Calculated properties

Experimentally, unstrained CuGaO2 (R-3m) has a density of 6.034 g/cm³ (X-ray).
Q: What does PBEsol give for CuGaO2 in R3m (-1.5% biaxial strain in the (0001) plane)?
A: The cell parameter a is 3.198 Å, the unit-cell edge length c is 15.91 Å, the ρ is 5.843 g/cm³, the mean nearest-neighbour distance is 1.891 Å, the minimum first-shell coordination distance d_min of Cu is 1.956 Å and the largest Cu–ligand distance in the first coordination shell is 1.956 Å.

Task: estimate the LDA result for ordered W₀.₅Mo₀.₅N in No. 25 ((010) in-plane biaxial strain of +0.5%).
Answer: cell parameter a 2.843 Å, b-axis lattice constant 2.822 Å, unit-cell edge length c 4.934 Å, ρ 12.91 g/cm³, mean nearest-neighbour distance 2.152 Å and minimum first-shell coordination distance d_min of N 2.139 Å

Q: What does r²SCAN give for AgInBi in No. 44 (uniaxial strain ε = -1% along [010])?
A: The cell parameter a is 3.212 Å, the b-axis lattice constant is 4.322 Å, the unit-cell edge length c is 10.83 Å, the ρ is 9.537 g/cm³, the mean nearest-neighbour distance is 3.116 Å and the minimum first-shell coordination distance d_min of Bi is 3.212 Å.

As measured, unstrained Ge2As2Te5 (trigonal, P-3m1) has a = 4.084, c = 17.01 Å and a density of 6.3 g/cm³ (X-ray density).
Task: estimate the rev-vdW-DF2 result for Ge₂As₂Te₅ in No. 164 ((0001) in-plane biaxial strain of +1%).
Answer: cell parameter a 4.191 Å, unit-cell edge length c 16.50 Å, ρ 6.176 g/cm³, mean nearest-neighbour distance 2.928 Å, minimum first-shell coordination distance d_min of Ge 2.969 Å and largest Ge–ligand distance in the first coordination shell 2.995 Å

As measured, AgReO4 (I41/a) has a = 5.35 Å (scheelite type) and a density of 7.05 g/cm³ (298 K).
Task: estimate the r²SCAN result for scheelite-type silver perrhenate.
Answer: cell parameter a 5.359 Å, unit-cell edge length c 11.57 Å, ρ 7.154 g/cm³, mean nearest-neighbour distance 1.875 Å, minimum first-shell coordination distance d_min of Ag 2.499 Å and largest Ag–ligand distance in the first coordination shell 2.609 Å

In the lab, CdF2 (Fm-3m) shows a = 5.41 Å (CaF2 type) and a density of 6.382 g/cm³ (293 K).
Task: estimate the PBE result for fluorite cadmium fluoride in No. 225.
Answer: cell parameter a 5.489 Å, ρ 6.042 g/cm³ and mean nearest-neighbour distance 2.377 Å

Task: estimate the PBE+D3(BJ) result for TiSnTe₄ in No. 10 (uniaxial strain ε = -1% along [010]).
Answer: cell parameter a 6.191 Å, b-axis lattice constant 3.791 Å, unit-cell edge length c 7.292 Å, ρ 6.578 g/cm³, mean nearest-neighbour distance 2.792 Å and minimum first-shell coordination distance d_min of Ti 2.752 Å

Task: estimate the PBEsol result for GeSiCSn in No. 31.
Answer: cell parameter a 3.729 Å, b-axis lattice constant 7.398 Å, unit-cell edge length c 5.273 Å, ρ 5.284 g/cm³, mean nearest-neighbour distance 2.079 Å and minimum first-shell coordination distance d_min of C 1.879 Å

Task: estimate the PBE+U result for RbBe₃FeF₉ in No. 1.
Answer: cell parameter a 6.814 Å, b-axis lattice constant 6.826 Å and unit-cell edge length c 9.914 Å

Q: What does PBE give for CdHgSe2 in P3m1 (+1.2% uniaxial strain along [1-100])?
A: The cell parameter a is 4.446 Å, the unit-cell edge length c is 7.184 Å, the ρ is 6.417 g/cm³, the mean nearest-neighbour distance is 2.700 Å, the minimum first-shell coordination distance d_min of Hg is 2.710 Å and the largest Hg–ligand distance in the first coordination shell is 2.719 Å.

Q: What does PBEsol give for L10 TiGa ((001) in-plane biaxial strain of -2.4%)?
A: The cell parameter a is 2.713 Å, the unit-cell edge length c is 3.996 Å, the ρ is 6.639 g/cm³, the mean nearest-neighbour distance is 2.713 Å, the minimum first-shell coordination distance d_min of Ga is 2.713 Å and the largest Ga–ligand distance in the first coordination shell is 2.770 Å.

Experimentally, NiSi (orthorhombic, Pnma) at ambient pressure has a density of 5.92 g/cm³ (theoretical density).
Q: What does PBEsol give for nickel monosilicide in No. 216 (pressure: 12 GPa)?
A: The cell parameter a is 4.933 Å, the ρ is 4.801 g/cm³, the mean nearest-neighbour distance is 2.136 Å and the average distance from the Ni site to its 4 nearest neighbors is 2.136 Å.

Experiment gives AuCrS2 (R-3m) a = 3.502, c = 21.531 Å (powder X-ray diffraction).
Q: What does PBEsol give for AuCrS₂ in No. 166?
A: The cell parameter a is 3.451 Å, the unit-cell edge length c is 21.26 Å, the ρ is 7.115 g/cm³ and the mean nearest-neighbour distance is 2.306 Å.

Task: estimate the PBE result for a two-dimensional crystal of W₂MoS₅Se.
Answer: cell parameter a 3.208 Å, b-axis lattice constant 16.66 Å, mean nearest-neighbour distance 2.429 Å and geometric thickness (center to center of the outermost atoms) 3.318 Å

Task: estimate the PBE+U result for FeAu₂F₈ in No. 14.
Answer: cell parameter a 5.647 Å, b-axis lattice constant 5.833 Å, unit-cell edge length c 11.25 Å and angle β between the conventional lattice vectors a and c 109.7 deg

Task: estimate the PBE+D3(BJ) result for Zr2TiMoSe8 in P2/m.
Answer: cell parameter a 6.152 Å, b-axis lattice constant 3.550 Å, unit-cell edge length c 11.96 Å, ρ 6.091 g/cm³, mean nearest-neighbour distance 2.586 Å and angle β between the conventional lattice vectors a and c 90.06 deg